Calculated properties

At the HSE06 level, Pb3Ti2SnO9 (P4mm, no. 99) ((001) plane strained biaxially by -1.6%) shows a calculated minimum direct band gap of 3.768 eV.

According to GW (G0W0@PBE), CsRbPtCl6 (F-43m, no. 216) (P = 8 GPa) has a calculated minimum direct band gap of 3.217 eV.

According to rev-vdW-DF2, Pb4SeTe3 (R-3m) has a calculated minimum direct band gap of 0.768 eV.

According to GW (G0W0@LDA), HfSnO4 (Cmmm, no. 65) has a calculated minimum direct band gap of 3.991 eV.

According to PBE, Li2TaNbS6 (R3, no. 146) has a calculated minimum direct band gap of 1.168 eV.

At the HSE06@PBE level, wurtzite AlP (P63mc) shows a calculated minimum direct band gap of 3.154 eV. Experiment gives AlP (phase not stated) a smallest direct gap of 3.62 eV (77 K).

At the optB88-vdW level, cotunnite-type CaH2 (Pnma) shows a calculated minimum direct band gap of 3.875 eV.

At the PBE0 level, cobalt antimony sulfide (P213, no. 198) (remark: doubtful: the step to a band edge, which was taken from another method's bands, may not hold here) shows a calculated minimum direct band gap of 2.265 eV. Measurements on CoSbS (Pbca) find a band gap of 0.69 eV (thermal gap from high-temperature resistivity, Arrhenius fit of resistivity).

At the HSE06@PBE level, KSbSe2 (P2/c) (-3% biaxial strain in the (100) plane) shows a calculated minimum direct band gap of 1.745 eV.

At the HSE06@PBE level, CuAu-type Ga0.5In0.5P ((001) plane strained biaxially by +1.6%) shows a calculated minimum direct band gap of 1.666 eV. Experiment gives unstrained Ga0.5In0.5P (alloy, F-43m) a band gap of 1.98 eV.

At the PBE level, a two-dimensional structure of Sn2PtSSe5 shows a calculated minimum direct band gap of 1.230 eV.

At the GLLB-SC level, Ca2OF2 (Cmmm) (at 1.5 GPa) shows a calculated minimum direct band gap of 7.084 eV.

According to LDA, ordered In0.5Al1.5O3 (R3, no. 146) ((10-10) plane strained biaxially by +1.5%) has a calculated minimum direct band gap of 3.496 eV.

At the HSE06 level, AlTaO4 (Pbcn) (+1.6% biaxial strain in the (010) plane, other dimensions held) shows a calculated minimum direct band gap of 4.987 eV.

According to GW (G0W0@PBEsol), Cs2Li2TeSe3 (P3m1) (at 0.5 GPa) has a calculated minimum direct band gap of 2.090 eV.

According to revPBE, Ga2AlN3 (P3m1) (P3m1 order with 17% unlike pairs) has a calculated minimum direct band gap of 2.497 eV. Experiment gives Ga2AlN3 (alloy, P63mc) a band gap of 4.09 eV (film, photoluminescence peak).

According to PBEsol, TlGaSeTe (Fmmm) (+1.6% uniaxial strain along [100]) (remark: doubtful: the gap is so narrow that the bands may be crossed or inverted) has a calculated minimum direct band gap of 0.212 eV.

At the PBE+D3(BJ) level, ordered GaSe0.625S0.375 (P3m1, no. 156) ((0001) plane strained biaxially by -0.5%) shows a calculated minimum direct band gap of 1.133 eV.

At the HSE06@PBE level, Li2SnN2 (P-3m1, no. 164) ([0001] axis strained uniaxially by +1%) shows a calculated minimum direct band gap of 3.290 eV.

At the HSE06@PBE level, WSe3 (P4/mbm) (-1.5% biaxial strain in the (001) plane) (remark: doubtful: the step to a band edge, which was taken from another method's bands, may not hold here) shows a calculated minimum direct band gap of 1.125 eV.

At the PBE+D4 level, Ag2HOI (Pnma) shows a calculated minimum direct band gap of 1.486 eV.

According to LAK, ScGaN2 (R-3m) (+1% biaxial strain in the (0001) plane) has a calculated minimum direct band gap of 3.607 eV.

At the HSE06@PBE level, GeBi4Te7 (P-3m1, no. 164) (biaxially strained by +1% in the (0001) plane, cell otherwise fixed) shows a calculated minimum direct band gap of 0.638 eV. As measured, unstrained GeBi4Te7 (layered, alternating Bi2Te3 quintuple and GeBi2Te4 septuple layers, PbBi4Te7 type, P-3m1) has a band gap of 0.17 eV (single crystal, 23 K, ARPES).

At the HSE06@PBE level, ordered Cd0.75Zn0.25S (Cm, no. 8) shows a calculated minimum direct band gap of 2.218 eV.

At the GFN1-xTB (tight binding) level, GeSi2 (Imm2, no. 44) (P = 0.5 GPa) shows a calculated minimum direct band gap of 0.685 eV.

At the GW (G0W0@PBE) level, WMoSe2Te2 (P3m1, no. 156) ([1-100] axis strained uniaxially by -0.8%) (remark: doubtful) shows a calculated minimum direct band gap of 1.651 eV.

At the HSE06@PBE level, GeBi3SbSe7 (P3m1, no. 156) shows a calculated minimum direct band gap of 0.658 eV.

According to r²SCAN, ordered MoS0.25Se1.75 (Pm, no. 6) has a calculated minimum direct band gap of 1.234 eV.

According to HSE06@PBE, Cd6Te5Se (P31m, no. 157) ((0001) plane strained biaxially by +0.8%) has a calculated minimum direct band gap of 1.208 eV.

According to GW (G0W0@PBE), 1T-SnSe2 (P-3m1) (-1.5% uniaxial strain along [0001]) has a calculated minimum direct band gap of 1.146 eV. Measurements on unstrained SnSe2 (CdI2 type, P-3m1) find a smallest direct gap of 1.97 eV (single crystal, 77 K, allowed direct transitions, optical absorption edge).

At the r²SCAN+D4 level, ordered Sb2Se1.5S1.5 (Pmn21, no. 31) (biaxially strained by -2.4% in the (010) plane, cell otherwise fixed) shows a calculated minimum direct band gap of 0.997 eV. Experimentally, Sb2Se1.5S1.5 (alloy, Pnma) has a band gap of 1.33 eV (nanostructure, optical absorption).

At the HSE06@PBE level, InAlO3 (R32, no. 155) ([1-100] axis strained uniaxially by +1.5%) shows a calculated minimum direct band gap of 4.404 eV.